Computed values

Crystal; Space group; Case; experiment; Theory; Remark; Result
tetragonal Ni2CuSn; P4/mmm; -; Ni2CuSn (Fm-3m): volume = 13.05 Å³/atom (diffraction); MACE-MPA-0 (machine-learned potential); -; volume per atom 13.3 Å³/atom
cubic ScAu5; F-43m; -; -; GGA-PBEsol; -; "isotropic Poisson ratio (VRH) 0.381; isotropic aggregate VP 3.603 km s⁻¹; polycrystalline transverse sound velocity 1.583 km s⁻¹; θD from the mean sound velocity 201.8 K"
orthorhombic NbMo; Imma; -; -; r2SCAN-L; -; formation energy from the elements -0.12 eV per atom
trigonal ZrTi2Pt3Si3; P3m1; biaxially strained by +1% in the (0001) plane; -; r2SCAN meta-GGA; without LO-TO splitting; highest optical phonon frequency at Γ 336 cm-1
cubic KTl2AlF6; Fm-3m; -; -; mBJ; -; directionally averaged hole effective mass (harmonic mean) 1.691 m_0
hexagonal ZrCu2Al; P63/mmc; -; -; MACE-MPA-0 (machine-learned potential); -; "C44 60.97 GPa; isotropic Poisson ratio (VRH) 0.294; isotropic aggregate VP 5.686 km s⁻¹; polycrystalline transverse sound velocity 3.070 km s⁻¹; θD from the mean sound velocity 408.0 K"
orthorhombic CuNCO; Cmcm; -; -; HSE06+D3(BJ); without LO-TO splitting; highest optical phonon frequency at Γ 2244 cm-1
RbKAgAs; P21/m; -; -; r2SCAN meta-GGA; -; highest Γ-point phonon frequency of the simulation cell 219.9 cm-1
tetragonal NdTeSe2O; P4/nmm; -; -; HSE06 hybrid DFT; -; volume per atom 23.0 Å³/atom
orthorhombic CaCd2PdPt; Cmcm; -; -; GGA-PBEsol; -; formation energy from the elements -0.46 eV per atom
Ta6O; C2/m; at 20 GPa; -; BEEF-vdW; -; calculated energy gap 0.00 eV
rhombohedral Y2Sc2AlN5; R3m; -2% [1-100] uniaxial strain; -; evGW0@r2SCAN; -; calculated energy gap 0.81 eV
orthorhombic AuAs; Imma; in the unit cell of AuP; -; DFT-LDA; -; calculated energy gap 0.00 eV
tetragonal CrRh; P4/mmm; -; -; DFT-LDA; -; volume per atom 12.2 Å³/atom
tetragonal Li2CaOSe; P4/mmm; -; -; GGA-PBEsol; -; "C13 26.50 GPa; C33 144.7 GPa; C44 42.83 GPa; isotropic Poisson ratio (VRH) 0.207; isotropic aggregate VP 6.247 km s⁻¹; polycrystalline transverse sound velocity 3.798 km s⁻¹"
rhombohedral YNaO2; R-3m; in the unit cell of YCuO2; -; r2SCAN meta-GGA; -; "softest optical mode frequency at q = 0 (negative if unstable) -194.2 cm-1; mean high-frequency relative permittivity 3.517; orientationally averaged refractive index in the long-wavelength limit 1.875; optical birefringence (extraordinary minus ordinary) -0.275"
CsAgS; P4/nmm; -; -; r2SCAN meta-GGA; -; me* 0.26 m_0
monoclinic Ca6Bi3IBr2; C2/m; -; -; GGA-PBEsol; -; volume per atom 32.6 Å³/atom
cubic Cs2RbAlCl6; Fm-3m; -; -; r2SCAN+D3(BJ); -; volume per atom 31.2 Å³/atom
orthorhombic ScCu2Au2Sn; Imm2; -; -; GGA-PBEsol; -; formation energy from the elements -0.31 eV per atom
rhombohedral B2PSb; R3m; at 8 GPa; -; CAM-B3LYP; -; calculated energy gap 3.68 eV
monoclinic Ba2AgAuO4; C2/m; shear strain of +3.38% between the [100] and [001] directions; -; rev-vdW-DF2; without LO-TO splitting; highest optical phonon frequency at Γ 537 cm-1
monoclinic CaO2; C2/c; -; -; GGA-PBEsol; -; compression modulus 98 GPa
orthorhombic NbMoN2; Pnnm; -; -; HSE06 hybrid DFT; -; DOS within ~0.2 eV of EF 0.364 states/eV per atom